Simulation summary

LaTeCl (space group P4/nmm)
functional: DFT-r2SCAN
volume per atom: 28.8 Å^3/atom

YMg<sub>2</sub> (space group P4/nmm)
functional: DFT-r2SCAN
heat of formation: -0.04 eV atom⁻¹
measured: YMg2 (P63/mmc): formation enthalpy -36.01 kJ/mol (calorimetry)

AcPt3S4 (space group Pm-3n), (211) surface
functional: r2SCAN+rVV10
surface energy γ: 0.93 J m⁻²

Nd<sub>2</sub>Ni<sub>2</sub>Ga (space group Immm)
functional: DFT-r2SCAN
density: 8.05 g cm⁻³
decomposition energy (negative if stable): 1 meV per atom
DOS at E<sub>F</sub>: 0.70 per eV per atom

Ba2Rh (space group Fm-3m), (111) surface
functional: DFT-PBE
surface energy γ: 0.32 J m⁻²

Na<sub>2</sub>CoIrS<sub>4</sub> (space group P2/m), (111) surface plane, without spin polarization
functional: r2SCAN+rVV10
ionization energy: 4.47 eV

Ag<sub>2</sub>BiTaO<sub>6</sub> (space group R3)
functional: DFT-r2SCAN
heat of formation: -1.39 eV atom⁻¹

Na2Sc3Au4 (space group I4/mmm)
functional: r2SCAN+rVV10
heat of formation: -0.63 eV atom⁻¹

ZnBeAlF<sub>7</sub> (space group P2<sub>1</sub>/m)
functional: DFT-r2SCAN
volume per atom: 12.1 Å^3/atom

half-Heusler HoNiSb, (100) surface plane
functional: learned potential, on a structure that it relaxed and DFT didn't
C adsorption energy from a machine-learned potential (structure relaxed with the same potential): 3.65 eV
adsorption energy E<sub>ads</sub> of CH<sub>3</sub> (structure optimized and energy computed with a machine-learning interatomic potential): 0.25 eV
MLP-predicted E<sub>ad</sub> of C minus that of CH<sub>3</sub> on the MLP-relaxed structure: 3.39 eV

AcPd<sub>2</sub>In (space group Pnma), (100) surface plane
functional: DFT-r2SCAN
surface energy γ: 1.00 J m⁻²

Si: silicon with 1 As added and 3 Si removed, in charge state −2, structure 33fcff
functional: our DFT code (PBEsol)
energy referenced to the starting point: -0.80 eV

cation-first GaSb/AlGa<sub>3</sub>Sb<sub>4</sub> interface with AlGa<sub>3</sub>Sb<sub>4</sub> under +0.9% strain
functional: DFT-PBEsol
magnitude of the barrier-layer strain ε<sub>b</sub>: 1.09 %

Tl<sub>2</sub>Sr<sub>3</sub>Pb<sub>2</sub>F<sub>12</sub> (space group Cm)
functional: DFT-r2SCAN
volume per atom: 18.5 Å^3/atom

elpasolite cesium sodium yttrium chloride
functional: DFT-r2SCAN
density: 3.17 g cm⁻³
decomposition energy (negative if stable): -27 meV per atom
cohesive energy per atom: 3.90 eV atom⁻¹

Cs<sub>3</sub>CaCl<sub>5</sub> (space group I4/mcm)
functional: DFT-r2SCAN
density: 3.03 g cm⁻³
decomposition energy (negative if stable): 92 meV per atom
cohesive energy per atom: 3.55 eV atom⁻¹

half-Heusler HfCoSb (space group F-43m)
functional: r2SCAN+rVV10
magnetic moment: 0.00 Bohr magnetons per atom

PmMg<sub>2</sub> (space group Fd-3m)
functional: DFT-r2SCAN
density: 4.00 g cm⁻³
decomposition energy (negative if stable): 8 meV per atom
DOS at E<sub>F</sub>: 0.95 per eV per atom

GdRuC (space group P-6m2)
functional: DFT-r2SCAN
calculated band gap E<sub>g</sub>: 0.00 eV

La<sub>4</sub>Ni<sub>2</sub>CdSn (space group Pmc2<sub>1</sub>)
functional: DFT-r2SCAN
magnetic moment: 0.00 Bohr magnetons per atom

MgSiI<sub>4</sub> (space group P2/c)
functional: G0W0@r2SCAN
calculated G0W0 band gap: 3.32 eV

BP–BAs alloy (40% BAs) doped with Ge to 10^16.8 cm⁻³, grown at 900 °C, anion share 0 and a hydrogen partial pressure of 10^−3 bar, with a post-growth anneal at 575 °C
functional: VASP (PBEsol with hybrid band edges)
log10 of the hole concentration in cm⁻³: 16.73
log₁₀(solubility/cm⁻³): 17.61
thermodynamic supersaturation: -0.289 eV

GeSi:Ga,Sn (45% Si, N_Ga = 10^19.5 cm⁻³, N_Sn = 10^20 cm⁻³, T<sub>growth</sub> = 600 °C)
functional: HSE (25% exact exchange in Si, 33% in Ge) defect energies with mass action
remark: an upper limit
log₁₀ of the charge carried by compensating defects in e per cm³: 12

Nb<sub>7</sub>B<sub>4</sub>C<sub>4</sub> (space group Immm), H interstitial defect (H<sub>i</sub>)
functional: DFT-r2SCAN
binding energy E<sub>b</sub> of one inserted H atom: -0.95 eV
volume occupied by a single inserted H atom: 2.2 Å^3
change in total magnetization of the cell upon insertion of one H atom: 0.00 Bohr magnetons

CsCl-type ruthenium monosilicide
functional: r2SCAN+rVV10, for its lowest face
E<sub>surf</sub>: 2.00 J m⁻²
work function: 5.05 eV

cubic LiMg2MnH6 (space group Fm-3m, no. 225)
functional: DFT-r2SCAN
volume per atom: 7.3 Å^3/atom

CoBe (space group Pm-3m)
functional: DFT-PBE
volume per atom: 8.7 Å^3/atom
measured: volume 8.85 Å³/atom (diffraction)

LaTh<sub>3</sub>N<sub>5</sub> (space group P3m1), H interstitial defect (H<sub>i</sub>)
functional: r2SCAN, against HSE06's band edges
donor ionization energy: 1.08 eV
interstitial hydrogen acceptor energy E<sub>A</sub> − E<sub>V</sub>: 0.83 eV
deepest defect level measured from the nearest band edge: 0.83 eV

Mg<sub>2</sub>PoTe (space group I-42d)
functional: DFT-HSE06
calculated band gap E<sub>g</sub>: 2.53 eV

NaTmF<sub>4</sub> (space group I4<sub>1</sub>/amd)
functional: DFT-r2SCAN
remark: 4f levels left out
calculated band gap E<sub>g</sub>: 7.84 eV

SmLu2Pd2 (space group R-3), compare: mixture
functional: DFT (LDA)
remark: 4f levels left out
V<sub>0</sub> (LDA): 21.92 Å^3/atom
LDA formation energy: -0.684 eV atom⁻¹

GaAs–GaP alloy (30% GaP) doped with Be to 10^19.24 cm⁻³, grown at 1000 °C, anion share 0.8 and a hydrogen partial pressure of 10^−2 bar, with a post-growth anneal at 500 °C
functional: our DFT code (r2SCAN)
log10 of the hole concentration in cm⁻³: 19.24
acceptor ionization energy: 0.0259 eV
thermodynamic supersaturation: -0.601 eV